Simulation summary

Calculations on NbMoN₂ (space group P6̄m2) (under 10 GPa) with PBE yield a wavenumber of the lowest-lying optical phonon at the Brillouin zone centre (negative if imaginary) of 189.6 cm⁻¹. Calculations on Ti₂Fe₄SnC (space group P4/mmm) (under 2.5 GPa) with SevenNet-l3i5 (machine-learned potential) (remark: doubtful: it relaxed to a cell whose proportions differ from the given one's by over 8%) yield a wavenumber of the lowest-lying optical phonon at the Brillouin zone centre (negative if imaginary) of -316.9 cm⁻¹. With PBE, we obtain for Sn2GeSi (space group P3m1) a wavenumber of the lowest-lying optical phonon at the Brillouin zone centre (negative if imaginary) of 39.28 cm⁻¹. Calculations on ordered ZnS₀.₇₅Te₀.₂₅ (space group P3m1) with PBEsol+D3 yield a wavenumber of the lowest-lying optical phonon at the Brillouin zone centre (negative if imaginary) of 32.08 cm⁻¹. With PBEsol, we obtain for Au₂SnBi (space group P6̄m2) a wavenumber of the lowest-lying optical phonon at the Brillouin zone centre (negative if imaginary) of 56.67 cm⁻¹. Calculations on YAg2Al3 (space group P6/mmm) with PET-OMat-S (machine-learned potential) yield a wavenumber of the lowest-lying optical phonon at the Brillouin zone centre (negative if imaginary) of 67.48 cm⁻¹. With LDA, we obtain for Ca₂CdSb (space group Amm2) a wavenumber of the lowest-lying optical phonon at the Brillouin zone centre (negative if imaginary) of 69.11 cm⁻¹. Calculations on SrNb₂O₆ (strontium metaniobate) (space group P4/mmm) (+2.25% (001) biaxial strain, out-of-plane dimension fixed) with PBEsol yield a wavenumber of the lowest-lying optical phonon at the Brillouin zone centre (negative if imaginary) of -227.4 cm⁻¹, an average ε_∞ of 6.269, a n_avg (long-wavelength limit, mean over directions) of 2.504 and a birefringence (n_e − n_o) of -0.022. Calculations on Fe₅Co₄Ni (space group Cmmm) with EAM (force field) yield a wavenumber of the lowest-lying optical phonon at the Brillouin zone centre (negative if imaginary) of 47.03 cm⁻¹. With PBEsol, we obtain for BaFBr (space group P4/nmm) (keeping the BaFCl lattice) a wavenumber of the lowest-lying optical phonon at the Brillouin zone centre (negative if imaginary) of 78.33 cm⁻¹, an average ε_∞ of 3.539, a n_avg (long-wavelength limit, mean over directions) of 1.881 and a birefringence (n_e − n_o) of -0.025. As measured, unstrained BaFBr (P4/nmm) has a refractive index of 1.724 (powder, at 589 nm, along c, grain immersion in white light). With PBE, we obtain for zinc-blende gallium mononitride (space group F4̄3m) (+2.4% (110) biaxial strain) a wavenumber of the lowest-lying optical phonon at the Brillouin zone centre (negative if imaginary) of 480.0 cm⁻¹. Calculations on Pb₂CuWS₆ (space group I4/m) with PET-MAD-S 1.6 (machine-learned potential) yield a wavenumber of the lowest-lying optical phonon at the Brillouin zone centre (negative if imaginary) of -47.84 cm⁻¹.